Computed values

SrN2 in I4/mmm
functional: HSE12
volume per atom: 15 Å³ per atom

SnRhNb in F-43m
functional: HSE06
volume per atom: 19 Å³ per atom
measured: volume = 19.21 Å³/atom (diffraction)

Ga2BAs3 in I-4m2, ε_biax = +3% in the (001) plane
functional: PBEsol+D3(BJ)
volume per atom: 20 Å³ per atom

Zr3ScN4 in Pm-3m
functional: PBEsol+SOC
volume per atom: 12 Å³ per atom

Cu2ZnSnSe3Te in Cm, -1.2% biaxial strain in the (001) plane
functional: HSE06
volume per atom: 25 Å³ per atom

Co3CuAl2 in P4mm, +1.5% biaxial strain in the (001) plane
functional: OFR2
volume per atom: 11 Å³ per atom

AlNbTi2C2 in P63mc
functional: HSE06
volume per atom: 13 Å³ per atom

Mg2Zn3Al in R-3m, +0.8% biaxial strain in the (0001) plane
functional: PBEsol
volume per atom: 17 Å³ per atom

Sn2GeSi in Fmm2
functional: PBEsol
volume per atom: 29 Å³ per atom

InAl2P3 in P6322
functional: TM
volume per atom: 17 Å³ per atom

Hf3Fe2Ni in P4/mmm, +2% uniaxial strain along [100]
functional: HSE06
volume per atom: 16 Å³ per atom

MgSbAs in Pna21
functional: PET-OMat-S (machine-learned potential)
volume per atom: 32 Å³ per atom

ZnCAs2 in R-3m
functional: PET-MAD-S 1.6 (machine-learned potential)
volume per atom: 21 Å³ per atom

HgCdSr4P2As2 in Pm
functional: HSE06
volume per atom: 30 Å³ per atom

Be4SeTe3 in P-4m2
functional: mBEEF
volume per atom: 21 Å³ per atom

ThAg2K2S4 in C2/m, under uniaxial strain of +1.6% in the [100] direction
functional: r2SCAN
volume per atom: 25 Å³ per atom

infinite-layer NiLaO2
functional: r2SCAN
volume per atom: 13 Å³ per atom

GaIrRuV in F-43m, P = 1.5 GPa
functional: LDA
volume per atom: 13 Å³ per atom

beta-Si3N4, ε_biax = +1.5% in the (0001) plane
functional: PET-OMat-S (machine-learned potential)
volume per atom: 11 Å³ per atom
measured: unstrained Si3N4 (P63/m): volume = 10.42 Å³/atom (diffraction)

Au2AgTeSe3Br in Cm
functional: r2SCAN
volume per atom: 28 Å³ per atom

CuMnCa3O5 in Imm2
functional: r2SCAN
volume per atom: 12 Å³ per atom

AgPd3Hf2 in P4mm, under uniaxial strain of +1% in the [001] direction
functional: HSEsol+SOC
volume per atom: 17 Å³ per atom

Rh6MgSi4 in P-6m2
functional: BLYP
volume per atom: 15 Å³ per atom

Si7Ge5P16 in P1
functional: PET-MAD-S 1.6 (machine-learned potential)
volume per atom: 21 Å³ per atom